Calculations on Na2BePbP2 (space group P3m1, trigonal) with HSE06 yield a theoretical electronic band gap of 0.86 eV.
Calculations on Cd3Zn3Se5Te (space group P3m1) (-0.8% biaxial strain in the (0001) plane) with WC yield a theoretical lowest direct bandgap of 0.434 eV.
Calculations on Ti2Mn2Ir2GaSi (space group C222, orthorhombic) (spins up-up-down) with HSE06 yield a total magnetic moment per atom of 0.11 μB/atom.
Calculations on Co7Al2 (space group P-3m1, trigonal) (no spin) with r²SCAN-L yield a N(E) within ~0.4 eV of E_F of 2.168 states/eV per atom.
With PET-OMat-S (machine-learned potential), we obtain for beta-USi2 (space group P6/mmm, hexagonal) (+3% biaxial strain in the (10-10) plane) a minimum optical phonon frequency ω_min at the Γ point (imaginary modes negative) of 130.1 1/cm.
Calculations on ScMnCl5 (space group C2/c, monoclinic) (spins up-up-down-down) with HSE06 yield a theoretical electronic band gap of 4.50 eV.
With r2SCAN, we obtain for InGa4Al2N7 (space group R3m, rhombohedral) a hole effective mass (harmonic mean over directions) of 0.636 mₑ.
With WC, we obtain for Zr3NbTi2Ge4 (space group Amm2) (+1.6% biaxial strain in the (100) plane) a N(E) within ~0.2 eV of E_F of 0.838 states/eV per atom.
Calculations on PbSe3 (space group P21/m, monoclinic) with r²SCAN+rVV10 yield a lattice parameter a of 6.073 angstrom, a lattice parameter b of 4.200 angstrom, a cell parameter along the c axis of 9.643 angstrom, a mass density of 6.224 g/cm3, an avg. NN distance r_NN of 2.530 angstrom and a conventional unit cell angle β of 105.6 degrees.
Calculations on FeIr6Cu (space group P4/mmm) (on the lattice of FePt6Cu) with PBEsol yield a total magnetic moment per atom of 0.38 μB/atom.
Calculations on TiRu3Al5 (space group Imm2, orthorhombic) (at 7.5 GPa) with r2SCAN yield an average volume per atom of 15.9 A^3/atom.
Calculations on BaAuBiSe3 (space group P21/m, monoclinic) with PET-OMat-S (machine-learned potential) yield a minimum optical phonon frequency ω_min at the Γ point (imaginary modes negative) of 21.26 1/cm.
Calculations on FeRhNi4 (space group Amm2, orthorhombic) with r2SCAN yield a reflectivity at 589 nm of 68.34 %, a real part of the complex refractive index at 589 nm of 3.140, an imaginary part of the refractive index at 589 nm of 4.746, a real part of the complex refractive index at 193 nm of 1.089 and an imaginary part of the refractive index at 193 nm of 1.868.
With PBEsol, we obtain for PtNi6Cu (space group P4/mmm, tetragonal) an average volume per atom of 11.1 A^3/atom.
Calculations on CrCu5 (space group P4/mmm, tetragonal) with PBEsol (remark: not the ground state; doubtful) yield an average volume per atom of 11.3 A^3/atom.
Calculations on Ta2SnTe6 (space group C2/m, monoclinic) with r²SCAN+rVV10 yield a theoretical electronic band gap of 0.00 eV.
In experiments on BaMn2As2 (I4/mmm), the ordered moment is 3.88 μB (for Mn, at 10 K, by neutron diffraction, on a powder). With LDA, we obtain for BaMn2As2 (space group I4/mmm) a N(E) within ~0.2 eV of E_F of 0.366 states/eV per atom and a largest atomic spin magnetic moment of 2.982 Bohr magnetons.
With PBEsol, we obtain for MgGe2Sn2O5 (space group Cm, monoclinic) (on the lattice of MgCd2Sn2O5) an avg. NN distance r_NN of 1.990 angstrom and a mean first-shell distance at the Ge site of 2.179 angstrom.
Calculations on CrNi2Ga (space group P4/mmm, tetragonal) with PBEsol+SOC yield a N(E) within ~0.2 eV of E_F of 0.733 states/eV per atom, a largest atomic spin magnetic moment of 2.623 Bohr magnetons and a largest orbital moment magnitude on any atom of 0.026 Bohr magnetons.
With TASK, we obtain for C12H8O4S4 (space group C2221, orthorhombic) (+2.4% biaxial strain in the (001) plane, other dimensions held) a theoretical lowest direct bandgap of 2.160 eV.
Calculations on Ta2Ni7 (space group C2/m, monoclinic) with LAK (remark: doubtful: it includes the strain energy of another functional's geometry) yield a formation energy per atom of -0.16 eV atom⁻¹.
With LDA, we obtain for InAl3STe5 (space group Cm, monoclinic) a conduction-band effective mass of 0.29 mₑ.
Experimentally, unstrained Ta2O5 (Pmmm) has a volume of 12.73 Å³/atom (diffraction). Calculations on Ta2O5 (space group Pmmn, orthorhombic) (+0.5% uniaxial strain along [100]) with PBEsol yield an average volume per atom of 13.9 A^3/atom.
With PBEsol, we obtain for Fe6CoNi5 (space group P2/m, monoclinic) (at 6 GPa) a longest Fe bond length in the first coordination shell of 2.467 angstrom and a volume strain ε_V of -2.788 %.
Calculations on Ga4SbAs3 (space group Cmc21) with GFN1-xTB (tight binding) yield an average volume per atom of 25.3 A^3/atom.
With r²SCAN+rVV10, we obtain for laitakarite (Bi4Se3) a theoretical electronic band gap of 0.00 eV.
With PBEsol, we obtain for CsPbInCl6 (space group P312, trigonal) (+0.75% biaxial strain in the (0001) plane) a theoretical lowest direct bandgap of 3.568 eV.
Calculations on S2As2O9 (space group P21/c, monoclinic) (at 2 GPa) with rVV10 yield a minimum optical phonon frequency ω_min at the Γ point (imaginary modes negative) of 32.10 1/cm.
With r2SCAN, we obtain for Pt2Al3 (space group P-3m1, trigonal) (+2% uniaxial strain along [11-20], other dimensions held) a theoretical electronic band gap of 0.00 eV.
Calculations on Eu3Rh8B6 (space group Fmmm, orthorhombic) with PBE+U yield a total magnetic moment per atom of 1.22 μB/atom.
Calculations on GeCN2 (space group P63/mmc, hexagonal) with PBEsol+SOC yield a theoretical lowest direct bandgap of 1.175 eV.
With r²SCAN+rVV10, we obtain for Pd6CuAl2 (space group Fmmm, orthorhombic) an average volume per atom of 13.9 A^3/atom.